Computed values

| compound | symmetry | case | method | remark | result | measured |
|---|---|---|---|---|---|---|
| rhombohedral Sb2SSe2 | R-3m, rhombohedral | 2D sheet, 2-layer slab | HSEsol | - | calculated band gap 0.7 eV | Sb2SSe2 (alloy, Pnma): band gap = 1.25 eV (nanostructure, optical absorption) |
| W5Ag3 | Immm | - | EAM (force field) | doubtful: it relaxed to a cell whose proportions differ from the given one's by over 8%; without LO-TO splitting | top optical phonon 220 cm⁻¹ | - |